geikielite (magnesium metatitanate) in R-3 | GW (G0W0 from PBE) | calculated band gap Eg 5.62 eV; vs expt.: band gap 3.7 eV (geikielite)
Ge1 O8 Si1 Sn2 in C2 | DFT (PBEsol) | lattice parameter along the a axis 7.041 angstrom | b 7.027 angstrom | unit-cell edge length c 7.669 angstrom
In1 S1 Sb1 Te2 in R3m, Bi_Te defect (6-fold site), 1 in every 14 substituted | PBE+D3(BJ) | substitution energy E_sub 0.94 eV
C3 Ge1 Si3 Sn1 in Pm, B_C defect (site 1 of 6), dopant: B, 8.33% | DFT (PBE) | electronic density of states near the Fermi level (within about 0.4 eV) 0.080 states/eV per atom
LiInS2, (11-20) film, about 8 Å thick (on the ordered crystal's own axes), with Se for the outermost S | PBE+D4 | EA 4.07 eV
AlTaO4 in I41md, (110) surface, 6.9 Å film | LAK | EA 4.31 eV
MgSnAs2 in R3m, (11-20) surface, 4.3 Å film | vdW-DF-cx | EA 4.24 eV
As1 Na6 P1 S8 in P-4, neutral As_S defect (next to 1 P), 32-atom supercell, referenced to the pure elements | r2SCAN meta-GGA | E_f 2.46 eV
Cd1 Mg2 O4 Zn1 (11-20) in R3m, film 4.7 angstroms in thickness | HSE06 hybrid DFT | calculated band gap Eg 2.43 eV
In1 N3 Sc1 Y1 in I4mm | r2SCAN meta-GGA | lattice parameter along the a axis 3.329 angstrom | unit-cell edge length c 14.05 angstrom
fcc cobalt metal | DFT (PBEsol) | volume 10.4 Å^3/atom; vs expt.: volume 11.13 Å³/atom (291 K, diffraction)
B2 NiAl in Pm-3m | DFT (PBE) | electronic density of states near the Fermi level (within about 0.2 eV) 0.415 states/eV per atom | average vF 6.978 10⁵ m/s